DFT results

| formula | space group | functional | average volume per atom [Å^3/atom] | observed |
|---|---|---|---|---|
| KLiSi₂O₅ | P2₁ | r²SCAN | 13 | volume = 12.99 Å³/atom (150 K, diffraction) |
| YRhPdPb | F-43m | r²SCAN | 19 | - |
| RbTaB₆O₁₂ | P2₁3 | r2SCAN+rVV10 | 13 | - |
| Sc₄Se₄S | I4/m | PBEsol | 21 | - |
| Rb₂Hg₃Se₄ | C222 | r2SCAN+rVV10 | 30 | - |
| K₂WCl₆ (potassium hexachlorotungstate(IV)) | I4/mmm | r2SCAN+rVV10 | 26 | - |
| YbF₂ (ytterbium(II) fluoride) | P-62m | r²SCAN | 13 | - |
| NaTaO3 | R3c | r²SCAN | 12 | NaTaO3 (Pnma): volume = 11.74 Å³/atom (diffraction) |